Calculated properties

gadolinium zirconium hydride (GdZrH4) (P4/mmm, tetragonal) | r2SCAN | net magnetization: 1.19 μB per atom
potassium gallium oxide (KGaO2) (P212121, orthorhombic) | r2SCAN | net magnetization: 0.00 μB per atom
AuAlO2 (I41/a) | r²SCAN+rVV10 | net magnetization: 0.00 μB per atom
intermetallic Sc2MnGa6 (Fm-3m, cubic) | PBE | net magnetization: 0.24 μB per atom
intermetallic LaZrZn7 (R-3m, rhombohedral) | r2SCAN | net magnetization: 0.00 μB per atom
triple perovskite Ba3CoNb2O9 | r²SCAN+U | net magnetization: 0.00 μB per atom [observed: saturation moment per atom = 0.14 μB (powder, in a saturating field, 0.64 K, high-field VSM)]
LuAuIn (P-62m) | r2SCAN | net magnetization: 0.00 μB per atom
zinc thorium tungsten oxide (ZnThWO6) (P-1, triclinic) | r2SCAN | net magnetization: 0.00 μB per atom